Q: What does r²SCAN+D3(BJ) give for ZrTeFI (R3m)?
A: The bulk modulus is 35 GPa.

Q: What does MACE-MPA-0 (machine-learned potential) give for titanium mononitride (TiN) (P-6m2)?
A: The volume is 9.8 Å³ per atom.
In the lab, TiN (Fm-3m) shows a volume of 9.49 Å³/atom (diffraction).

Q: What does r2SCAN give for B2Al5P7 (R3m) (at 8 GPa)?
A: The calculated smallest direct gap is 1.663 eV.

Task: estimate the r2SCAN result for GaPt2Sc3 (Immm) (+1% equibiaxial strain in (010)).
Answer: density of states within about 0.2 eV of the Fermi level 0.487 states/eV per atom, energy relative to the unstrained cell 1.524 meV/atom and mean in-plane stress, positive in tension 1.417 GPa

Q: What does PBEsol give for BFO (BiFeO3) (R-3c) (remark: doubtful)?
A: The volume is 11.1 Å³ per atom.
Measurements on BiFeO3 (R3c) find a volume of 12.47 Å³/atom (295 K, diffraction).

Q: What does MACE-MPA-0 (machine-learned potential) give for Cr7V (I4/mmm) (under 6 GPa pressure)?
A: The shear modulus (Hill average) is 121.2 GPa, the Young's modulus (Hill average) is 311.6 GPa, the elastic constant C11 is 390.0 GPa, the elastic constant C12 is 210.5 GPa, the elastic constant C13 is 122.5 GPa and the elastic constant C33 is 482.9 GPa.

Task: estimate the mBEEF result for ordered Au2Sn0.5Ge0.5Sb (P2/m).
Answer: density of states within about 0.4 eV of the Fermi level 0.402 states/eV per atom

Q: What does PBEsol give for Li2CdSiTe4 (I-42m) (remark: without LO-TO splitting)?
A: The top optical phonon is 380 cm⁻¹.

Task: estimate the r2SCAN result for Lu2AsTe (P63/mmc).
Answer: energy of formation -1.61 eV per atom

Task: estimate the HSE06 result for SnNb7 (I4/mmm) (-1.2% equibiaxial strain in (110)).
Answer: density of states within about 0.2 eV of the Fermi level 0.966 states/eV per atom

Q: What does PBEsol give for SnNi3Pt4 (I4/mmm) (magnetic moments reversed on every other (110) plane)?
A: The net moment is 0.00 μB per atom.

Q: What does GFN1-xTB (tight binding) give for Pd8Ge (I4/mmm) (remark: doubtful: it relaxed to a cell whose proportions differ from the given one's by over 8%)?
A: The lowest optical phonon at the zone centre (negative if imaginary) is 57.47 cm⁻¹.

Task: estimate the r2SCAN result for MoBiN3 (Ama2).
Answer: mean electron mass 0.42 electron masses

Q: What does HSE06 give for chalcopyrite copper aluminium diselenide (uniaxial strain ε = +1% along [001])?
A: The mean electron mass is 0.16 electron masses.

Task: estimate the HSE06+BSE result for bromoform (CHBr3) (P6_3) (under 3 GPa pressure).
Answer: binding energy of the lowest direct exciton 1.272 eV, energy of the lowest bright exciton 4.025 eV and refractive index at 589 nm with excitons 2.118

Q: What does rVV10 give for PdMn (P4/mmm) (remark: not the ground state; doubtful: it relaxed to a cell whose proportions differ from the given one's by over 8%)?
A: The net moment is 2.21 μB per atom.